[r²SCAN] Rb5AgP2 (R-3m): net magnetic moment = 0.0 μB/atom
[r²SCAN] ZrHf2ThN4 (R-3m): net magnetic moment = 0.0 μB/atom
[r²SCAN] NbAg2RbS4 (I222): net magnetic moment = 0.0 μB/atom
[r²SCAN] CuBSeS (Pna21): net magnetic moment = 0.0 μB/atom
[optB86b-vdW] GeTe (P63mc): net magnetic moment = 0.0 μB/atom
[r2SCAN+rVV10] Sc2Se3 (Ia-3): net magnetic moment = 0.0 μB/atom
[HSE] Sr7CrTa4V4O24 (Cmm2): net magnetic moment = 0.0 μB/atom
[r²SCAN] La3Cu5 (R-3m) (remark: the magnetic order is undecided): net magnetic moment = 0.1 μB/atom
[r2SCAN+U+rVV10] LiNbO3-type FeGaO3 (R3c): net magnetic moment = 0.0 μB/atom; vs experimental value: FeGaO3 (orthorhombic Pc2_1n, Pna21): saturation moment per atom 0.09 μB (ceramic, 5 K, vibrating sample magnetometry)
[r²SCAN] Cu2La4Te3 (Cmc21): net magnetic moment = 0.0 μB/atom
[r²SCAN] IrScS3 (R-3): net magnetic moment = 0.0 μB/atom
[r²SCAN] Al2Pd6Y3 (Im-3m): net magnetic moment = 0.0 μB/atom
[r²SCAN] YB3F12 (Fm-3c): net magnetic moment = 0.0 μB/atom
[DFT-LDA] YPd4HgCd (Cmmm): net magnetic moment = 0.0 μB/atom
[r²SCAN] Sn2CaTe3 (Immm): net magnetic moment = 0.0 μB/atom
[r2SCAN+rVV10] CsZr12Si12Sb8Te4 (Fmmm): net magnetic moment = 0.0 μB/atom